First-principles data

Compound  Symmetry  System  experiment  Method  Remark  Result
ordered HgSe$_{0.75}$Te$_{0.25}$  Cm, No. 8  -  -  Stillinger-Weber (force field)  without LO-TO splitting  highest Γ-point phonon frequency 211 cm^-1
AlInO$_2$Cl$_2$  Pmm2, No. 25  -  -  LDA  -  average volume per atom 16.3 Å3/atom
MgMn$_5$SSe$_5$  Cm, No. 8  -  -  HSE06  not the ground state  crystallographic density D$_x$ 4.985 g/cc; ⟨d$_{NN}$⟩ 2.683 angstrom; unit-cell edge length a 6.665 angstrom; lattice constant b 11.55 angstrom; c 6.662 angstrom; interaxial angle β in the conventional cell 109.4 deg
Ca$_2$NiAuIn$_4$  Amm2, No. 38  -  -  HSE03  -  computed bandgap energy 0.00 eV
Bi$_3$S$_3$O$_2$  I4/mmm, No. 139  -  -  LDA  -  computed direct band gap 0.300 eV
Ti  P6/mmm  +0.75% uniaxial strain along [0001]  -  HSEsol  -  lowest Γ-point phonon frequency excluding acoustic modes (imaginary reported as negative) 140.5 cm^-1
Mg$_2$Ta$_2$Ti  I4/mmm, No. 139  -  -  MACE-MPA-0 (machine-learned potential)  -  elastic constant C$_{11}$ 171.6 GPa; elastic constant C$_{12}$ 29.00 GPa; elastic constant C$_{13}$ 57.15 GPa; elastic constant C$_{33}$ 111.9 GPa; elastic constant C$_{44}$ 46.80 GPa
Ti$_2$S$_2$SeTe  P3m1, No. 156  -  -  TM  -  computed bandgap energy 0.00 eV
HfRuI$_6$  P-31m, No. 162  -  -  SCAN  -  average electron effective mass 1.21 m₀
Sr$_3$PbO$_4$  Pm-3m, No. 221  -  -  SCAN  doubtful: it includes the strain energy of another functional's geometry  ΔH$_f$ -2.57 eV atom⁻¹
tetragonal BaPdSiGe2  I4mm  +1% biaxial strain in the (100) plane  -  r2SCAN+SOC  -  average volume per atom 21.3 Å3/atom
baddeleyite-type TaNO  -  +2% biaxial strain parallel to (001)  unstrained TaNO (P21/c): volume = 10.76 Å³/atom (diffraction)  PBEsol  -  average volume per atom 10.8 Å3/atom
Ni8Sn  I4/mmm  -  -  r2SCAN  -  net magnetic moment μ 0.46 Bohr magnetons per atom
Ag$_2$BaSrSb$_2$  P-4m2, No. 115  -  -  SevenNet-l3i5 (machine-learned potential)  without LO-TO splitting  highest Γ-point phonon frequency 140 cm^-1
Ir$_2$PdLi$_3$  Cmmm, No. 65  -  -  SevenNet-0 (machine-learned potential)  -  average volume per atom 13.1 Å3/atom
CaCo$_2$Si$_2$  I4/mmm, No. 139  -  -  r2SCAN  without LO-TO splitting  highest Γ-point phonon frequency 403 cm^-1
Hf$_2$RhAg$_3$  P4mm, No. 99  -  -  MACE-MPA-0 (machine-learned potential)  -  Voigt–Reuss–Hill shear modulus 31.78 GPa; Hill-averaged Young's modulus 87.88 GPa; elastic constant C$_{11}$ 136.3 GPa; elastic constant C$_{12}$ 129.0 GPa; elastic constant C$_{13}$ 102.2 GPa; elastic constant C$_{33}$ 183.7 GPa
CoPdNi$_2$In  P3m1, No. 156  -  -  SCAN  -  net magnetic moment μ 0.55 Bohr magnetons per atom
Sr2CuAuO4  P4/mmm  -  -  LAK  -  net magnetic moment μ 0.04 Bohr magnetons per atom
GeSb$_4$Se$_7$  P-3m1, No. 164  -  -  rVV10  without LO-TO splitting  highest Γ-point phonon frequency 194 cm^-1
Hf2WB2  P4/mbm  -  -  PET-MAD-S 1.6 (machine-learned potential)  -  elastic constant C$_{44}$ 170.1 GPa; Poisson's ratio (Hill) 0.194; v$_L$ (polycrystal) 5.319 km s⁻¹; polycrystalline transverse sound velocity 3.277 km s⁻¹; θ$_D$^el 453.5 K
ordered NiGa$_{0.5}$Al$_{0.5}$  P6$_3$/mmc, No. 194  -  -  rSCAN  -  average volume per atom 12.7 Å3/atom
Hf$_2$TaSe$_4$Te$_2$  P3m1, No. 156  uniaxial strain ε = +0.5% along [1-100]  -  v2-sregTM  -  DOS within ~0.2 eV of E$_F$ 0.374 states/eV per atom
trigonal ordered ZrS0.5Se0.5Te  P3m1  at 1.5 GPa  -  r2SCAN+D3(BJ)  -  DOS within ~0.2 eV of E$_F$ 0.152 states/eV per atom
Mg$_2$Y$_3$Sc  P4/mmm, No. 123  uniaxial strain ε = +3% along [100]  -  PET-OMAD-S (machine-learned potential)  -  lowest Γ-point phonon frequency excluding acoustic modes (imaginary reported as negative) 80.66 cm^-1
Mn$_2$SiMoC$_4$  P3m1, No. 156  -  -  BLYP  doubtful: it includes the strain energy of another functional's geometry  ΔH$_f$ 0.18 eV atom⁻¹
GaPSSe$_3$  P1, No. 1  -  -  vdW-DF3-opt1  -  ΔH$_f$ -0.31 eV atom⁻¹
Cu$_2$SnCl$_6$  R3, No. 146  -  -  r2SCAN+D3(BJ)  -  average volume per atom 22.9 Å3/atom
InAlPSb  P-4m2, No. 115  -  -  HSE06  -  computed bandgap energy 0.87 eV
TiPdS$_2$  R-3m, No. 166  -  -  PET-OMat-S (machine-learned potential)  -  elastic constant C$_{44}$ 13.81 GPa; Poisson's ratio (Hill) 0.325; v$_L$ (polycrystal) 4.898 km s⁻¹; polycrystalline transverse sound velocity 2.493 km s⁻¹; θ$_D$^el 315.7 K
TaMoS$_3$Te  P3m1, No. 156  -  -  rev-vdW-DF2  -  lowest Γ-point phonon frequency excluding acoustic modes (imaginary reported as negative) 22.56 cm^-1
MgScNO  P4/mmm, No. 123  pressurized to 5 GPa  -  HSEsol  -  computed direct band gap 1.837 eV